Simulation summary

r²SCAN run on Ga5N2P2As (R3m) finished: lowest zone-center optical phonon frequency (negative if imaginary) = 54.19 cm^-1
GGA-PBEsol run on Cr7Ge (Pm-3), -1% biaxial strain in the (001) plane finished: lowest zone-center optical phonon frequency (negative if imaginary) = 160.7 cm^-1
GGA-PBEsol run on L12 TiPt3 (Pm-3m), +1% uniaxial strain along [111] finished: V/N = 14.9 Å³ per atom [experiment: unstrained TiPt3 (Pm-3m): volume = 14.80 Å³/atom (diffraction)]
r²SCAN run on AgCuZnSiSe4 (I-4) finished: ΔH_f = -0.45 eV per atom